| compound | symmetry | method | remark | magnetic moment [μB per atom] | lab value |
|---|---|---|---|---|---|
| La2Al2Ge3 | C2/m | r2SCAN+rVV10 | - | 0.0 | - |
| beryllium oxide (BeO) | F-43m | DFT (r2SCAN) | - | 0.0 | - |
| H-type lanthanum disilicate | - | DFT (r2SCAN) | - | 0.0 | - |
| N3 W1 Y1 | C2/c | HSE06+D3 | - | 0.0 | - |
| M'-lutetium tantalate | P2/c | DFT (r2SCAN) | - | 0.0 | - |
| Hg1 Mg1 Se2 | Pmn2_1 | r2SCAN+rVV10 | - | 0.0 | - |
| Ga4 Tb1 Ti2 | I4/mmm | DFT (r2SCAN) | 4f moments left out | 0.0 | - |
| Nb2GaC MAX phase | P63/mmc | DFT (r2SCAN) | - | 0.0 | - |
| C3 Sc1 Ta2 | Immm | DFT (r2SCAN) | - | 0.0 | - |
| UIrAl | P-62m | DFT (r2SCAN) | - | 0.0 | saturation moment per atom 0.32 μB (magnetization) |
| As1 Ge2 La6 Te3 | C2/m | r2SCAN+rVV10 | - | 0.0 | - |
| Ca2 Hg1 S4 Zn1 | I-42m | hybrid DFT (HSE06) | - | 0.0 | - |
| Cl1 Cu1 H6 N1 O6 Se2 | P2_12_12_1 | r2SCAN+U | - | 0.0 | - |
| α-BaCaAlF7 | - | DFT (r2SCAN) | - | 0.0 | - |
| Pa3Ge | Pm-3m | DFT (r2SCAN) | - | 0.0 | - |
| GdPd5Al2 | I4/mmm | DFT (r2SCAN) | the magnetic order is undecided | 0.0 | - |
| monoclinic Sr2CaWO6 | - | hybrid DFT (HSE06) | - | 0.0 | - |
| Ca1 Ga5 O8 | F-43m | DFT (r2SCAN) | - | 0.0 | - |
| beta-Na2CuP2O7 | - | r2SCAN+U | - | 0.0 | - |
| K2 Mn1 Na1 O4 | P2_1/m | r2SCAN+U | the magnetic order is undecided | 0.2 | - |
| defect chalcopyrite cadmium gallium telluride | - | HSEsol | - | 0.0 | - |
| B2 Fe3 | Cmmm | DFT (r2SCAN) | - | 1.4 | - |
| Mn1 Se4 Zn3 | P-43m | DFT (r2SCAN) | - | 0.0 | - |
| C6 Ti5 Zr1 | C2/m | DFT (r2SCAN) | - | 0.0 | - |